DFT results

HfTiPd2 (space group I4/mmm) was studied in r²SCAN, where its largest atomic magnetic moment equals 0.87 μB, its net magnetization equals 0.00 T, its modulus of the electron spin polarization P(EF) equals 0.00 % and its energy gain of the FM state over the most stable alternative spin configuration equals -8 meV per magnetic atom.
Rb₄NaIn₂TaSe₈ (space group No. 137) was studied in r2SCAN+rVV10, where its shear modulus G equals 12 GPa and its Young modulus equals 31 GPa.
Within r2SCAN+rVV10, Bi2BeTaVO9 (space group Cm) is found to have a V/N of 11.6 Å³/atom.
Within r²SCAN, TmMg7B16 (space group P6/mmm) is found to have a V/N of 9.8 Å³/atom.
Co₂HfGe (space group No. 62) was studied in r²SCAN, where its shear modulus G equals 68 GPa and its Young modulus equals 178 GPa.
Rb₂Hf₃Te₇ (space group No. 176) was studied in r2SCAN+rVV10, where its shear modulus G equals 12 GPa and its Young modulus equals 31 GPa.
Na₂BiS₂ (space group No. 2) was studied in DD-r2SCANH with spin-orbit coupling, where its calculated energy gap equals 1.96 eV.
Within r²SCAN, the (202̄5) facet of Mg₂Ni₃Pt (space group No. 166) is found to have a workfunction of 3.98 eV.
The (100) facet of sodium molybdate (Na₂MoO₄) (space group No. 227) was studied in r²SCAN, where its E_vac − E_VBM equals 6.70 eV.
Within r²SCAN, La₄Ru (space group No. 141) is found to have a magnetic moment of 0.00 μ_B/atom.
Within HSE06, NiSbAsO6 (space group P312) is found to have an enthalpy of formation of -1.32 eV atom⁻¹.
Within r²SCAN, NaOsO3 (space group P21/m) is found to have an incompressibility of 120 GPa. When NaOsO3 (orthorhombic perovskite, Pnma) is measured, the bulk modulus is 152 GPa (synchrotron XRD compression to 41 GPa).
PrCo₂B₂ (space group No. 139) was studied in r²SCAN, where its density equals 7.23 g cm⁻³, its signed distance to the hull of all other phases (positive above) equals -66 meV per atom and its density of states at the Fermi level equals 0.38 per eV per atom.
Within r2SCAN+rVV10, SrHf(BO₃)₂ (space group No. 148) is found to have a shear modulus G of 52 GPa and a Young modulus of 135 GPa.
Within r²SCAN, the (110) surface of Zn7Ge(SH)12Cl4 (space group C2) is found to have a γ_surf of 0.27 J m-2.
Within r2SCAN+rVV10, Cs₂MgS₃ (space group No. 14) is found to have a density of 3.30 g cm⁻³, a signed distance to the hull of all other phases (positive above) of 55 meV per atom and an atomisation energy per atom of 3.40 eV atom⁻¹.
Nb₂Se₉ (space group No. 2) was studied in r2SCAN+rVV10, where its density equals 5.21 g cm⁻³, its signed distance to the hull of all other phases (positive above) equals -6 meV per atom and its atomisation energy per atom equals 4.03 eV atom⁻¹.
Within r²SCAN, the (001) facet of NaGdOs₃Si₃ (space group No. 129) is found to have a workfunction of 1.85 eV.
Pd₅Sn₈ (space group No. 221) was studied in r²SCAN, where its density equals 8.79 g cm⁻³, its atomisation energy per atom equals 3.88 eV atom⁻¹ and its density of states at the Fermi level equals 0.392 per eV per atom.
Within HSE06, Cu₂HgGeTe₂S₂ (space group No. 42) is found to have a calculated lowest direct bandgap of 0.57 eV and a calculated band-gap energy (incl. SOC) of 0.38 eV.
Li₄PtAg₄Sn₃ (space group No. 157) was studied in r²SCAN, where its magnetic moment equals 0.00 μ_B/atom.
niobium diiodide (NbI₂) (space group No. 119) was studied in a learned potential, on slabs that it relaxed and DFT didn't, where its average surface energy of the equilibrium crystal shape from slabs relaxed with a machine-learned potential rather than DFT equals 0.13 J m-2, its Wulff area fraction of the main facet family from slabs relaxed with a machine-learning potential but not with DFT equals 76 %, its Wulff shape flatness (MLIP-relaxed slabs, no DFT relaxation) equals 1.47, its Wulff shape elongation (MLIP-relaxed slabs, no DFT relaxation) equals 1 and its equilibrium morphology sphericity (slabs optimised by ML potential, not by DFT) equals 0.87.
Within r²SCAN, CdMnSn₂O₇ (space group No. 63) is found to have a magnetic moment of 0.00 μ_B/atom.
A neutral O vacancy in SiO2 (space group Ibam) was studied in r²SCAN, where its change in net spin moment caused by a single vacancy equals 0.00 μB.